First-principles data

Calculations on cubic perovskite SrNbO<sub>3</sub> with PBEsol+SOC yield a computed band gap of 0.00 eV.
With PET-OMAD-S (machine-learned potential), we obtain for In2GaS3 in P-3m1 a bulk modulus of 53 GPa.
Calculations on Al1 In2 N4 Sc1 in P3m1, no. 156 with r²SCAN yield a lowest optical phonon at the zone centre (negative if imaginary) of 70.12 cm⁻¹.
With GGA-PBE, we obtain for Au1 Ni1 Si4 in P4/mmm, no. 123 (at 1.5 GPa) (remark: doubtful) a density of states within about 0.2 eV of the Fermi level of 0.384 states/eV per atom.
Experiment gives Sn (A5, I41/amd) a density of 7.3 g/cm³ (298 K). Calculations on simple hexagonal tin with GGA-PBEsol yield a density of 7.324 g/cm³, a mean distance to the nearest neighbour of 3.034 Å, a lattice constant a of 3.200 Å, a lattice constant c of 3.034 Å and a mean distance from the Sn site to its 6 nearest neighbours of 3.145 Å.
With PBE0@PBE, we obtain for Sr2HfPbO6 in Fm-3m (at 3 GPa) a computed band gap of 5.19 eV.
Calculations on zirconium nitride in P6<sub>3</sub>/mmc, no. 194 with PW91 (remark: doubtful) yield a mean Fermi velocity of 4.624 10⁵ m/s.
With r²SCAN, we obtain for a 2D form of Mo1 S2 Se2 Sn1 a work function of 5.53 eV.
With LAK, we obtain for Al2 Ni1 Ru1 in P4/mmm, no. 123 (+1.2% uniaxial strain along [001]) a density of states at the Fermi level of 0.353 states/eV per atom and a mean Fermi velocity of 5.159 10⁵ m/s.
Calculations on C3 Ti1 Zr2 in P-3m1, no. 164 with WC yield a computed band gap of 0.00 eV.
With r²SCAN, we obtain for Ge3 N8 Si3 in Cc, no. 9 (remark: doubtful) a hole mass (harmonic mean over directions) of 1.505 m_e.
As measured, SnTe (Fm-3m) has a volume of 31.11 Å³/atom (diffraction). With GGA-PBEsol, we obtain for rock-salt tin telluride in Fm-3m, no. 225 a volume of 31.1 Å³ per atom.
With GGA-PBE, we obtain for Hf1 Nb1 Ni6 in P-6m2, no. 187 an energy of formation of -0.40 eV per atom.
With BLYP+D3(BJ), we obtain for Ga2 S1 Se1 in P6<sub>3</sub>mc, no. 186 a volume of 23.0 Å³ per atom.
With RPBE, we obtain for Ga1 K1 Se2 in I-42d, no. 122 (+2.4% biaxial strain in the (001) plane, other dimensions held) an energy relative to the unstrained cell of 8.575 meV/atom and a mean in-plane stress, positive in tension of 1.405 GPa.
With GGA-PBEsol, we obtain for Ir1 Ru1 in P4/mmm, no. 123 a density of states within about 0.2 eV of the Fermi level of 0.893 states/eV per atom and a mean Fermi velocity of 6.964 10⁵ m/s.
With GGA-PBEsol, we obtain for CuAlCr4S8 in F-43m (at 8 GPa) a net moment of 0.84 μB per atom.
With GGA-PBEsol, we obtain for h-tungsten trioxide in P6/mmm, no. 191 (at 5 GPa) a change in volume of -2.554 %.
As measured, PbS (Fm-3m) has a band gap of 0.41 eV (bulk). With HSE06@PBE, we obtain for rock-salt lead sulfide a computed band gap of 0.62 eV.
Calculations on Cu1 Hf1 in Pm-3m, no. 221 with PET-OMat-S (machine-learned potential) yield an energy of formation of -0.10 eV per atom.
Calculations on Fe4 Mn1 Ta1 in P-6m2, no. 187 with GGA-PBEsol yield a volume of 12.1 Å³ per atom.
In the lab, MgO (Fm-3m) shows a band gap of 7.8 eV. With PW91, we obtain for magnesium oxide a computed band gap of 4.54 eV.
Calculations on Al1 Co1 Cu1 Ni1 in I-4m2, no. 119 with GGA-PBEsol yield an energy of formation of -0.21 eV per atom.
Experimentally, InP (F-43m) has a longitudinal speed of sound of 5.13 km/s and a transverse speed of sound of 3.1 km/s. Experimentally, InP (sphalerite, F-43m) has a Knoop hardness of 5.25 GPa (H15 load). Experimentally, InP (zincblende, F-43m) has a Poisson's ratio of 0.369 (single crystal, 300 K, stress and transverse strain within {111} plane, from measured elastic constants, ultrasonic wave velocities). With DFT-LDA, we obtain for wurtzite InP in P63mc an elastic constant C33 of 139.1 GPa, an elastic constant C44 of 27.55 GPa, a Poisson's ratio (Hill average) of 0.298, a Vickers hardness (empirical estimate) of 5.049 GPa, a longitudinal speed of sound in a polycrystal of 4.863 km/s and a transverse speed of sound in a polycrystal of 2.610 km/s.
With PET-OMAD-S (machine-learned potential), we obtain for Li2TaNbO6 in R3 a volume of 11.1 Å³ per atom.
With PBEsol+U, we obtain for Br5 Co1 Cs3 in I4/mcm, no. 140 (no spin) (remark: doubtful: it includes the strain energy of another functional's geometry) an energy relative to the ferromagnetic start of 2931 meV per Co atom.
With GGA-PBEsol, we obtain for Co2 F1 N1 in P-4m2, no. 115 (at 5 GPa) a density of states within about 0.2 eV of the Fermi level of 0.445 states/eV per atom and a mean Fermi velocity of 1.936 10⁵ m/s.
Calculations on Mo3 Re1 S8 in P-6m2, no. 187 (at 3 GPa) with vdW-DF yield a computed band gap of 0.00 eV.
Calculations on Hf3 Nb1 O8 in Cmmm, no. 65 with MACE-MPA-0 (machine-learned potential) yield a bulk modulus of 266 GPa.
With DFT-LDA, we obtain for O2 Sn1 Sr1 in Cmc2<sub>1</sub>, no. 36 a hole mass (harmonic mean over directions) of 0.428 m_e.
With GGA-PBE, we obtain for In3GaSb4 in P-43m a bulk modulus of 38 GPa.
Calculations on N2 Sr1 Zr1 in R-3m, no. 166 with AM05 yield a computed band gap of 0.15 eV.